monoclinic ZrReSe₄ in C2/m / DFT-LDA / theoretical band gap: 0.00 eV
monoclinic TlHfS₂F in P2₁/m / DFT (PBEsol) / theoretical band gap: 1.14 eV
orthorhombic SrHOI(110) in Pnma, 9.2 Å thick film / HSE06 hybrid DFT / theoretical band gap: 4.44 eV
Sb2Te3 in P-3m1, sheet, 2 layers / HISS / theoretical band gap: 0.94 eV [experiment: bulk Sb2Te3 (layered quintuple-layer structure, R-3m): band gap = 0.2 eV (scanning tunneling spectroscopy)]
triclinic AuCuSn₃ in P1̄ / HSE06 hybrid DFT / theoretical band gap: 0.00 eV
trigonal KNaTeBr₆(112̄0) in P312, 3.7 Å thick film / r2SCAN+rVV10 / theoretical band gap: 0.00 eV
rhombohedral SmCuO₂ in R3̄m / HSE12s / theoretical band gap: 0.00 eV
D023 MgAg₃(100), 10.2 Å thick film / HSE06 hybrid DFT / theoretical band gap: 0.00 eV